{"compound": "monoclinic C2N2Cl4", "space_group": "P2_1/c", "method": "r2SCAN+rVV10", "net spin moment [μB/atom]": 0.00}
{"compound": "BaHgSe2", "space_group": "I4/mcm", "method": "HSE06 hybrid DFT", "calculated band gap Eg [eV]": 2.38, "experiment": "BaHgSe2 (Pmc21): band gap = 1.56 eV (optical diffuse reflectance spectroscopy)"}